Calculated properties

löllingite-type RuAs2 by SevenNet-l3i5 (machine-learned potential) -> mean atomic volume 17.3 A^3/atom [observed: volume = 16.61 Å³/atom (diffraction)]
Hg2SSe (Cm) by GGA-PBEsol -> mean atomic volume 27.2 A^3/atom
YPtBi (F-43m) by r²SCAN -> mean atomic volume 25.1 A^3/atom
TiAlO3 (R32) by SevenNet-0 (machine-learned potential) -> mean atomic volume 9.7 A^3/atom